First-principles data

Within DFT (r2SCAN), the (100) surface of SrCu2Sb2 (space group P4/nmm) (4.5 Å film) is found to have a work function of 3.92 eV.
Experimentally, LaB6 (Pm-3m) has a volume of 10.26 Å³/atom (diffraction). LaB6 (space group Pm-3m) was studied in DFT (PBE), where its volume equals 10.2 Å³/atom.